[RPBE] tetragonal ordered Cd0.4Zn0.6Te (No. 119), I_Te defect (site 2 of 3), 20% I (remark: doubtful): cell spin magnetic moment = 0.343 Bohr magnetons, highest spin moment of any atom = 0.079 Bohr magnetons
[GGA-PBEsol] cubic Y3ErNi4Sb4 (No. 215): mean density of states in a window of roughly ±0.4 eV centred on EF = 0.662 states/eV per atom, spin polarization near the Fermi level = -58.15 %, highest spin moment of any atom = 2.626 Bohr magnetons, mixing energy relative to ErNiSb and YNiSb in the F-43m structure = 0.566 meV per atom
[GGA-PBEsol] tetragonal SiO2 (No. 141): V/N = 9 Å³/atom [measured: SiO2 (P3121): volume = 12.62 Å³/atom (diffraction)]
[PET-OMat-S (machine-learned potential)] orthorhombic Co2Pd (No. 71), neutral V_Pd defect, 27-atom cell, Co-rich: formation enthalpy = 2.0 eV
[GGA-PBEsol] monoclinic AgAl3 (No. 12) (remark: doubtful): mean density of states in a window of roughly ±0.4 eV centred on EF = 0.314 states/eV per atom
[PET-OMat-S (machine-learned potential)] PtSe2, neutral V_Se defect in a sheet, 36-atom cell, Pt-rich: formation enthalpy = 1.2 eV
[MACE-MPA-0 (machine-learned potential)] ZrGeSi2N4O2 (P1): isotropic shear modulus μ (Hill approximation) = 46.78 GPa, E_Hill = 119.8 GPa, max. Γ phonon freq. (computed cell) = 886.9 1/cm, mixing energy relative to GeSiN2O and ZrSiN2O in the Cc structure = 58.55 meV per atom
[GGA-PBE] tetragonal Li3PS2Se2 (No. 113), neutral V_S defect, 32-atom cell: largest displacement of a host atom = 0.708 Å
[GGA-PBEsol] NbN (I41md), (110) surface, 5.1 Å film: electron affinity = 2.9 eV
[DFT-LDA] GaPb2Sn2 (P2/c), (100) surface, 6.1 Å film: E_vac − EF = 3.8 eV
[GGA-PBE] trigonal SnSi5Ge6 (No. 156), Ga_Si defect (site 3 of 5), 1 in 15: substitutional energy = -0.2 eV
[GGA-PBE] T′-La2CuO4(100), 10.0 Å film: nearest-neighbor distance averaged over all atoms = 2.161 Å, geometric slab thickness excluding atomic radii = 8.190 Å, minimum atomic pair distance r_min = 1.879 Å
[DFT-LDA] tetragonal Cu5Ag3 (No. 139): V/N = 13 Å³/atom
[GGA-PBEsol] Li3Al2GaO6 (C2/m), (010) surface, 8.5 Å film: nearest-neighbor distance averaged over all atoms = 1.890 Å, geometric slab thickness excluding atomic radii = 7.220 Å, minimum atomic pair distance r_min = 1.767 Å
[PET-OMat-S (machine-learned potential)] orthorhombic ordered Ge0.25Si0.75 (No. 51), Ga_Si defect (site 3 of 3), 1 in 24: substitutional energy = 0.4 eV
[MACE-MPA-0 (machine-learned potential)] ZrTi3N4 (P4/mmm), (110) surface, 4.3 Å film: surface energy per unit area = 1.4 J m-2